First-principles data

- cubic Ta (Im-3m), freestanding [100]-oriented nanowire, 0.79 nm in diameter,, 9-atom repeat unit, axial transport at 300 K: RPBE on rescaled r2SCAN geometries (remark: not checked against measurements; functionals differ widely on its moments; its moments gain little, and may vanish with more k-points) ballistic conductance G_b with E_F shifted by -0.2 eV 10.5 G₀, ballistic conductance G_b with E_F shifted by -0.1 eV 12.2 G₀, ballistic conductance G_b with E_F shifted by +0.1 eV 9.35 G₀, ballistic conductance G_b with E_F shifted by +0.2 eV 9.58 G₀
- gas-phase dissociation Ti(CH2SiMe3)Cl3⁻ → TiCl3 + CH2SiMe3⁻: ωB97M-V//ωB97X-D3(BJ) (remark: not checked against measurements) fragmentation energy at 0 K 3.92 eV
- single Pd atom on freestanding 1H-NbS2 monolayer with an S divacancy formed by removing the top and bottom S atoms of one column, at the saddle point for penetration through the sheet: rev-vdW-DF2 vertical distance from the sheet midplane 0.01 angstrom, Bader effective charge of Pd, positive for electron loss -0.72 e, Pd magnetic moment (Hirshfeld) 0.00 μ_B, total spin magnetic moment 0 μ_B, shortest Pd-Nb distance 2.43 angstrom, ΔE_def(sheet) 1.01 eV
- an isolated pair of neutral Zn and Sr atoms, lowest electronic state found, spin-unrestricted: scalar-relativistic r2SCAN N_α − N_β at R = 2 Å 2, N_α − N_β at R = 2.2 Å 2, N_α − N_β at R = 2.4 Å 2, N_α − N_β at R = 2.6 Å 2, N_α − N_β at R = 2.8 Å 0.00, N_α − N_β at R = 3 Å 0.00
- orthorhombic SrIrIn2 intermetallic (Cmcm), cell edges ordered a < c < b: r2SCAN a 4.373 angstrom, cell parameter along the b axis 11.075 angstrom, lattice constant c 8.015 angstrom; vs experimental value: a = 4.348, b = 11.026, c = 7.986 Å (powder, X-ray diffraction, on the paper's own axes)
- the reaction SiI2OCH(CH2N(CH3)2)(CH3)* → SiIOCH(CH2N(CH3)2)(CH3)* + I* on Si-terminated NiSi2(111): RPBE//rev-vdW-DF2 (remark: not checked against measurements) reaction energy relative to isolated adsorbed species, without coadsorbate interactions -0.09 eV
- amorphous HfO2 with 6.7 OH per 100 Å² of surface, reaction O-H* + HfCp(NMe2)3 → O-Hf(C5H5)(NMe2)2* + HNMe2 (HfCp(NMe2)3 = (cyclopentadienyl)tris(dimethylamido)hafnium) at a full inhibitor layer of ethanethiol (bound by EtSH + OH* → C2H5S* + H2O; 3.3 per nm²), less one molecule per cell,, surface cell area 1.19 nm²: r2SCAN+rVV10 (remark: not checked against measurements; a spectator ligand has slipped on or left its metal; one patch of a glass that a learned potential made) ΔE, separated reactants → adsorbed products -0.92 eV
- gas-phase reaction TiF3(OH) → TiF3 + OH: a collision-limit estimate on ωB97M-V//PBE0-D3(BJ) (remark: not checked against measurements) log10 of an upper bound on the high-pressure rate constant in s⁻¹ at 200 °C -30.4, log10 of an upper bound on the high-pressure rate constant in s⁻¹ at 300 °C -22.1, log10 of an upper bound on the high-pressure rate constant in s⁻¹ at 400 °C -16.3
- gaseous MoCl4(PMe3)⁺, doublet, cation of: tetrachloro(trimethylphosphine)molybdenum: ωB97X-D3(BJ) θ_max(Cl–Mo–P) 143 deg
- CH3O* → HCHO* + H* on Ir(211): rev-vdW-DF2 (remark: this method missed its lab check) forward activation barrier from the adsorbed reactant 0.43 eV
- AbA–BcB–AbA–BaB stacking configuration of 4-layer MoS2, site order: bottom to top, uppercase = anion: LDA (remark: not checked against measurements) interlayer distance between the facing atomic planes of layers 1 and 2 from the bottom 2.892 angstrom, interlayer distance between the facing atomic planes of layers 2 and 3 from the bottom 2.897 angstrom, interlayer distance between the facing atomic planes of layers 3 and 4 from the bottom 2.927 angstrom
- amorphous SiO2 with 4.1 F per nm², surface Si atom (bonded to 3 O, and to O of the adsorbate; 3.4 Å below the adsorbate-free surface's top heavy atom) beside reacted MeCHO (inserted into a surface Si-O bond), coverage 0.69 per nm²: r2SCAN on r2SCAN+rVV10 geometries (remark: one small patch, and a learned potential made the glass; the surface is metastable, as it has a lower form; other products may be lower) Bader effective charge of silicon in the ground state 3.23 e, Bader charge of Si with the core hole (hole charge included) 3.49 e